r²SCAN gives In2Al3PAs4 (I-4m2) a CBM effective mass of 0.12 m0. r²SCAN gives ZrMoSi (Fmmm) a volume of 16.4 A^3/atom. r2SCAN+D3(BJ)-ATM predicts that Ba3SrTaNbO9 (P3m1) has an E_f of -3.26 eV/atom. DFT-LDA gives GaS (R-3m) a volume of 20.9 A^3/atom. When GaS (P63/mmc) is measured, the volume is 21.57 Å³/atom (diffraction). PET-MAD-S 1.6 (machine-learned potential) predicts that AuCu2SbS4 (I-42m) (+1% [001] uniaxial strain) has a volume of 20.7 A^3/atom. GGA-PBEsol gives La4LuSc3O12 (P-1) a volume of 13.4 A^3/atom. r2SCANh predicts that ordered Al0.5In0.5N (P-4m2) (+2% [100] uniaxial strain) has a calculated energy gap of 2.11 eV. Experiment gives Al0.5In0.5N (alloy, wurtzite, P63mc) an optical gap of 2.56 eV (film, sputtered on sapphire, degenerate n-type 10^20-10^21 cm-3, Burstein-Moss shifted). r²SCAN gives Hg4SSeTe2 (P3m1) a volume of 31.6 A^3/atom. MS-B86bl predicts that SnSi2 (Imma) has an electronic density of states near the Fermi level (within about 0.2 eV) of 0.086 states/eV per atom. DFT-LDA gives Li2O (Fm-3m) a volume of 7.5 A^3/atom. In the lab, it shows a volume of 8.23 Å³/atom (diffraction). HSE gives full-Heusler LuPd2Sn ([001]–[110] shear strain: +2.25%) a lowest zone-center optical phonon frequency (negative if imaginary) of 64.58 cm⁻¹. rVV10 predicts that PtSSe (C2/m) (under biaxial strain of +1.2% in the (100) plane) has a volume of 22.4 A^3/atom. SOGGA predicts that LiCaRuGa3 (R3m) has a volume of 17.1 A^3/atom. r²SCAN predicts that zircon-type HfSiO4 (under biaxial strain of +1.5% in the (001) plane) has an a-axis lattice constant of 6.681 angstrom, a unit-cell edge length c of 5.919 angstrom, a theoretical density of 6.803 g/cm3, a mean NN distance of 1.715 angstrom, a shortest Hf nearest-neighbour distance of 2.155 angstrom and a maximum distance from Hf to its first-shell neighbors of 2.250 angstrom. In the lab, unstrained HfSiO4 (hafnon, zircon type, I41/amd) shows a density of 7 g/cm³. In the lab, unstrained HfSiO4 (zircon type (hafnon), I41/amd) shows a = 6.573 Å (synthetic). r²SCAN predicts that ordered Ge0.25Si0.75C (P-4m2) (-1.5% [001] uniaxial strain) has an energy relative to the unstrained structure of 2.434 meV atom⁻¹ and an applied uniaxial stress (σ > 0 for tension) of -4.791 GPa. PET-MAD-S 1.6 (machine-learned potential) predicts that SrPt3Si2 (P6/mmm) has a Hill-averaged shear modulus GH of 66.01 GPa, a Hill-averaged Young's modulus of 172.1 GPa, an elastic stiffness constant C11 of 216.2 GPa, an elastic stiffness constant C12 of 88.11 GPa, an elastic stiffness constant C13 of 99.99 GPa and an elastic stiffness constant C33 of 335.5 GPa. AM05 gives VAgSi2 (P4/mmm) an E_f of -0.02 eV/atom. GGA-PBEsol gives Zr2CrN (R-3m) an electronic density of states near the Fermi level (within about 0.2 eV) of 0.798 states/eV per atom, a mean carrier speed at the Fermi energy of 2.905 10⁵ m/s, a spin polarisation of the electronic states near the Fermi level of -35.13 % and a largest local magnetic moment (spin contribution) of 1.792 Bohr magnetons. GGA-PBEsol predicts that TiAgCu (I4mm) has a direction-averaged ρλ of 19.79 10⁻¹⁶ Ω m², a ρλ figure of merit for basal-plane transport of 16.89 10⁻¹⁶ Ω m² and a ρλ along the c-axis of 30.17 10⁻¹⁶ Ω m². DFT-LDA gives Ga2GeTe (I-42d) (P = 4 GPa) a lowest zone-center optical phonon frequency (negative if imaginary) of 47.77 cm⁻¹. HSE06+D3 gives AuPS2 (Pm) an a-axis lattice constant of 5.496 angstrom, a lattice parameter b of 3.215 angstrom, a unit-cell edge length c of 5.541 angstrom, a theoretical density of 5.276 g/cm3, a mean NN distance of 2.102 angstrom and a lattice angle β of the conventional cell of 110.1 deg. PET-MAD-S 1.6 (machine-learned potential) gives PbPo (F-43m) (remark: without LO-TO splitting) an ω_max(Γ) of 89 cm⁻¹. HSEsol predicts that Ca2MnO3 (Immm) has a volume of 12.2 A^3/atom. r²SCAN predicts that AgZnAsO4 (I-4) has a CBM effective mass of 0.35 m0.